Computed values

tetragonal AgPd3 (100) surface in No. 139, 7.8 Å slab / PBEsol (remark: doubtful) / density of states N(E) averaged over approximately E_F ± 0.2 eV 1.247 states/eV per atom
Al2CoIr, (110)-oriented slab, ~8 Å thick, outermost Al replaced by Ti / PBE / density of states N(E) averaged over approximately E_F ± 0.2 eV 0.783 states/eV per atom
rhombohedral zirconium(I) chloride (ZrCl) in No. 166, 2D sheet, number of layers: 3 / PBE+D3(BJ) (remark: doubtful) / density of states N(E) averaged over approximately E_F ± 0.2 eV 0.239 states/eV per atom
trigonal Hf2CN (10-10) surface in No. 164, 10.9 Å slab / PBEsol / density of states N(E) averaged over approximately E_F ± 0.2 eV 0.487 states/eV per atom
hexagonal Fe3Re (0001) surface in No. 194, 4.0 Å slab / r2SCAN (remark: doubtful) / density of states N(E) averaged over approximately E_F ± 0.2 eV 1.350 states/eV per atom / spin polarization near the Fermi level -55.64 % / maximum atom-resolved spin moment 2.007 μB
tetragonal NiCoFe2 in No. 123 / PBE / density of states N(E) averaged over approximately E_F ± 0.2 eV 1.153 states/eV per atom / mean Fermi velocity ⟨v_F⟩ 2.549 10⁵ m/s / spin polarization near the Fermi level -74.06 % / maximum atom-resolved spin moment 2.768 μB
MnP-type cobalt monophosphide / r2SCAN / density of states N(E) averaged over approximately E_F ± 0.2 eV 0.502 states/eV per atom
trigonal ordered W0.5Mo0.5N (11-20) surface in No. 156, 7.3 Å slab / PBEsol / density of states N(E) averaged over approximately E_F ± 0.2 eV 0.462 states/eV per atom
monoclinic MoHfW2S4Se4 in No. 6, 2D sheet, 1 layer thick / r2SCAN+rVV10 / density of states N(E) averaged over approximately E_F ± 0.2 eV 0.382 states/eV per atom
tetragonal MoW2 (001) surface in No. 139, 14.2 Å slab / BLYP / density of states N(E) averaged over approximately E_F ± 0.2 eV 0.820 states/eV per atom
orthorhombic MoTa2 in No. 69 / SCAN / density of states N(E) averaged over approximately E_F ± 0.2 eV 0.879 states/eV per atom / mean Fermi velocity ⟨v_F⟩ 5.691 10⁵ m/s
orthorhombic CoIrSi2 (010) surface in No. 26, 18.6 Å slab / PBE (remark: doubtful) / density of states N(E) averaged over approximately E_F ± 0.2 eV 0.375 states/eV per atom
rhombohedral PdCo (11-20) surface in No. 166, 4.0 Å slab / LDA / density of states N(E) averaged over approximately E_F ± 0.2 eV 1.767 states/eV per atom / spin polarization near the Fermi level -80.20 % / maximum atom-resolved spin moment 2.062 μB
platinum digermanide (PtGe2), (100)-oriented slab, with a thickness of about 12 Å / LDA / density of states N(E) averaged over approximately E_F ± 0.2 eV 0.509 states/eV per atom
VTaNbC3 in Imm2, (010) surface, 6.6 Å film / LDA / density of states N(E) averaged over approximately E_F ± 0.2 eV 0.491 states/eV per atom
orthorhombic CoFeAs2 (100) surface in No. 31, 5.1 Å slab / PBEsol (remark: doubtful) / density of states N(E) averaged over approximately E_F ± 0.2 eV 1.300 states/eV per atom
tetragonal MoTiN (110) surface in No. 109, 4.4 Å slab / PBEsol / density of states N(E) averaged over approximately E_F ± 0.2 eV 1.016 states/eV per atom
tetragonal iron hemiboride (Fe2B) in No. 140 / LDA / density of states N(E) averaged over approximately E_F ± 0.2 eV 1.057 states/eV per atom / spin polarization near the Fermi level 18.34 % / maximum atom-resolved spin moment 1.099 μB [experiment: ordered moment = 1.9 μB (tetragonal CuAl2-type, for Fe)]
orthorhombic GaHf2Si (100) surface in No. 31, 7.4 Å slab / PBE / density of states N(E) averaged over approximately E_F ± 0.2 eV 0.601 states/eV per atom
AgSe, (110)-oriented slab, with a thickness of about 10 Å / PBE / density of states N(E) averaged over approximately E_F ± 0.2 eV 0.928 states/eV per atom
Ti3CoPd2Ge3 in Amm2, (010) surface, 22.9 Å film / WC / density of states N(E) averaged over approximately E_F ± 0.2 eV 0.762 states/eV per atom
hexagonal MoHfN2 (11-20) surface in No. 187, 8.9 Å slab / PBEsol / density of states N(E) averaged over approximately E_F ± 0.2 eV 0.610 states/eV per atom
VW in Cmmm, (010) surface, 6.6 Å film / PBEsol / density of states N(E) averaged over approximately E_F ± 0.2 eV 1.129 states/eV per atom
orthorhombic MoWTa (100) surface in No. 42, 7.9 Å slab / LDA / density of states N(E) averaged over approximately E_F ± 0.2 eV 0.973 states/eV per atom
monoclinic ordered ZrSe1.5Te0.5 in No. 8, 2D sheet, number of layers: 2 / r2SCAN (remark: doubtful) / density of states N(E) averaged over approximately E_F ± 0.2 eV 0.079 states/eV per atom
rock-salt TiN in Fm-3m, (110) surface, 10.5 Å film / PBEsol / density of states N(E) averaged over approximately E_F ± 0.2 eV 0.449 states/eV per atom
chromium(II) telluride (CrTe), (10-10)-oriented slab, ~10 Å thick, outermost Te replaced by S / PBEsol / density of states N(E) averaged over approximately E_F ± 0.2 eV 0.642 states/eV per atom / spin polarization near the Fermi level 34.46 % / maximum atom-resolved spin moment 3.477 μB
tetragonal Au2Pd (001) surface in No. 139, 6.0 Å slab / WC (remark: doubtful: the k-mesh, or the interpolation on it, may be too coarse) / density of states N(E) averaged over approximately E_F ± 0.2 eV 0.422 states/eV per atom
rhombohedral zinc germanium diarsenide (ZnGeAs2) in No. 160 / r2SCAN / density of states N(E) averaged over approximately E_F ± 0.2 eV 0.123 states/eV per atom
barium monosilicide (BaSi), (001)-oriented slab, with a thickness of about 10 Å / PBE / density of states N(E) averaged over approximately E_F ± 0.2 eV 0.738 states/eV per atom
orthorhombic ordered Zr0.5Ti0.5Si2 (010) surface in No. 38, 7.2 Å slab / PBE / density of states N(E) averaged over approximately E_F ± 0.2 eV 0.625 states/eV per atom
ruthenium metal (Ru), (0001)-oriented surface, 17.2 Å slab / PBEsol / density of states N(E) averaged over approximately E_F ± 0.2 eV 1.007 states/eV per atom